First-principles data

Within PET-OMAD-S (machine-learned potential), InAlS3 (Cc) is found to have a Debye temperature from elastic wave velocities of 259.8 K.
Within MACE-MPA-0 (machine-learned potential), ordered Ta0.6Nb0.4C (I4/mmm) is found to have a bulk modulus K of 366 GPa.
zircon ErVO4 was studied in PET-OMat-S (machine-learned potential), where its cell volume per atom equals 13.5 Å^3/atom. As measured, it has a volume of 13.17 Å³/atom (diffraction).
A neutral molybdenum vacancy (next to 4 S and 2 Se) in ordered MoS0.5Se1.5 (Imm2) (24-atom simulation cell, with respect to the elemental phases) was studied in PET-OMat-S+D3(BJ) (machine-learned potential), where its E_f equals 5.94 eV.
Within MACE-MPA-0 (machine-learned potential), YTaO4 (P21) is found to have a bulk modulus K of 157 GPa.
novgorodovaite (CaCH2O3Cl) was studied in r2SCAN, where its a equals 9.808 angstrom, its b-axis lattice constant equals 7.331 angstrom and its lattice parameter c equals 6.932 angstrom. In the lab, it shows b = 7.38 Å (single crystal, 297 K, single-crystal X-ray diffraction, on the paper's own axes).
Within PBE, lanthanum at the strontium position in cubic perovskite SrTiO3 (14.3% La substitution) (remark: doubtful) is found to have a total magnetization of the cell of 0.324 μB and a maximum spin magnetic moment on a single atom of 0.044 μB.
Li2SiO3 (Cmc21) was studied in PBEsol, where its density equals 2.534 g/cm^3, its avg. NN distance rNN equals 1.726 angstrom, its a equals 9.391 angstrom, its b-axis lattice constant equals 5.382 angstrom, its lattice parameter c equals 4.666 angstrom and its average distance from Si to its 4 nearest neighbors equals 1.649 angstrom. In the lab, Li2SiO3 (Cmc21) shows a density of 2.52 g/cm³ (298 K) and a = 9.36, b = 5.395, c = 4.675 Å (diffraction, on the paper's own axes).